{"compound": "Cu2Nb8O21", "space_group": "#12", "method": "PBEsol+U", "calculated largest eigenvalue gap in the neighborhood of the Fermi level [eV]": 1.612, "calculated E_LUMO − E_HOMO [eV]": 1.612, "experiment": "band gap 1.65 eV (powder, UV-vis diffuse reflectance)"}